First-principles data

formula	space group	case	functional	remark	result	experiment
Li$_2$GaBS$_4$	No. 82	-	G0W0 with spin-orbit coupling	-	calculated band-gap energy 4.72 eV	-
PbZr$_{15}$O$_{32}$	No. 1	(1 $\bar{3}$ 1)-oriented surface	r2SCAN meta-GGA	-	surface formation energy 1.34 J/m^2	-
Hf$_4$CN	No. 109	-	r2SCAN meta-GGA	-	net magnetization 0.00 Bohr magnetons per atom	-
ScTi$_2$Pb	No. 63	-	r2SCAN meta-GGA	-	net magnetization 0.00 Bohr magnetons per atom	-
D019 MgCd$_3$	-	-	r2SCAN meta-GGA	-	mean atomic volume 21.0 Å3/atom	volume = 21.22 Å³/atom (diffraction)
monoclinic Cu$_2$SiS$_3$	-	-	an optimally tuned hybrid (PBE-based, with a spin-orbit correction)	-	offset of the lowest direct gap above the band gap, calculated with the optimally tuned hybrid 0.00 eV	-
wurtzite cadmium selenide	-	-	HSE06 hybrid DFT	-	calculated minimum direct band gap 1.58 eV; calculated electronic band gap E$_g$ with SOC included 1.45 eV	band gap = 1.74 eV (α, 298 K), band gap = 1.7 eV (300 K)
Cs2GeTe4	Pnma	-	r2SCAN+rVV10	-	bulk modulus K 17 GPa	-
BaSr$_3$Ti$_4$O$_{12}$	No. 123	-	r2SCAN+U	-	elongation of the Wulff polyhedron 1; equilibrium crystal shape (ECS) flatness 1.07; percentage area of the main crystallographic form in the equilibrium habit 29 %; average surface energy of the equilibrium crystal shape 1.26 J/m^2; energy of formation for a particle 5 nanometres in size -3.319 eV atom⁻¹; Wadell sphericity of the Wulff polyhedron 0.92	-
Ni$_{24}$Ge$_8$C	No. 221	nonmagnetic calculation	r2SCAN meta-GGA	-	calculated band-gap energy 0.00 eV	-
Al2TeS2	I41md	(101) surface	r2SCAN+rVV10	may be polar	surface formation energy 0.87 J/m^2	-
Nb$_6$RuZn	No. 123	(1 1 2)-oriented surface	r2SCAN meta-GGA	-	surface formation energy 2.15 J/m^2	-
VMo$_3$	No. 225	-	r2SCAN meta-GGA	-	mean atomic volume 15.0 Å3/atom	-
Bi$_2$In$_2$Te$_5$	No. 164	$\mathrm{Vac_{Te}}^{×}$ center, tellurium-rich environment	r2SCAN+rVV10	-	defect formation enthalpy ΔH$_f$ 0.23 eV	-
Bi$_8$RhAs$_7$S$_{24}$	No. 1	-	r2SCAN+rVV10	-	mass per unit volume 5.43 g/cc; E$_{compound}$ − E$_{competing}$ phases 72 meV atom⁻¹; cohesive energy 3.31 eV atom⁻¹	-
In$_2$SnS	No. 122	-	r2SCAN+rVV10	-	net magnetization 0.00 Bohr magnetons per atom	-
In$_4$GeS$_4$	No. 205	$\mathrm{Ir_{Ge}}$ center	the study of a defect (r2SCAN, against HSE06's band edges, with one trapped carrier's self-interaction removed)	-	defect formation energy at mid-gap under the most favorable growth conditions 2.83 eV	-
Y$_2$Zn$_5$Si	No. 63	-	r2SCAN+rVV10	-	mass per unit volume 6.20 g/cc; E$_{compound}$ − E$_{competing}$ phases -10 meV atom⁻¹; cohesive energy 3.26 eV atom⁻¹; DOS(E$_F$) 0.36 per eV per atom	-
CaCd$_7$O$_8$	No. 187	-	r2SCAN meta-GGA	-	mean atomic volume 15.4 Å3/atom	-
Er6Ag2In	Immm	-	r2SCAN meta-GGA	-	bulk modulus K 59 GPa	-
Al2SiSe	I-42d	-	r2SCAN, without spin-orbit coupling, over all directions	-	electron effective mass m* 0.43 mₑ	-
Ba$_2$H$_2$S	No. 164	-	HSE06 hybrid DFT	-	calculated minimum direct band gap 3.44 eV; calculated electronic band gap E$_g$ with SOC included 3.05 eV	-
HeV$_{54}$	No. 115	nonmagnetic calculation	r2SCAN meta-GGA	-	calculated band-gap energy 0.00 eV	-
delafossite CuScO2	R-3m	-	HSE06 hybrid DFT	-	calculated band-gap energy 3.59 eV	optical gap = 3.88 eV (3-layer polytype, powder, UV-vis absorption spectra)
Ba$_2$WO$_5$	No. 62	-	r2SCAN+rVV10	-	mean atomic volume 15.1 Å3/atom	-
chalcopyrite silver aluminium sulfide	-	-	r2SCAN+rVV10	-	formation energy -0.91 eV atom⁻¹	-
Ga$_3$AlP$_4$	No. 215	(1 0 0)-oriented surface, sites: 1	the study of adsorption in the RPA (on RPBE's orbitals and r2SCAN's structures)	-	E$_{ads}$^RPA(CO) 0.01 eV	-
BiMoO$_4$	No. 14	-	r2SCAN+rVV10	-	largest local moment 0.43 Bohr magnetons; magnetisation μ$_{0M}$ 0.14 T; energy by which FM order is favored over the best competing order 3 meV per magnetic atom	-
monoclinic hafnia	-	$\mathrm{F_{i}}$ center	the study of a defect (r2SCAN, against HSE06's band edges)	-	defect formation energy at mid-gap under the most favorable growth conditions 1.15 eV; ΔE$_f$ of the interstitial (E$_F$ at mid-gap, μ of the pure element) -1.63 eV	-
BaAgTe2	P4/nmm	(113) surface	r2SCAN meta-GGA	perhaps lowered by a distortion	surface formation energy 0.37 J/m^2	-
Mg$_8$Sc$_{15}$TiO$_{32}$	No. 166	-	PBE0	-	mass per unit volume 3.57 g/cc; E$_{compound}$ − E$_{competing}$ phases 36 meV atom⁻¹	-
Fe$_2$Co$_{13}$	No. 2	-	r2SCAN meta-GGA	-	calculated band-gap energy 0.00 eV	-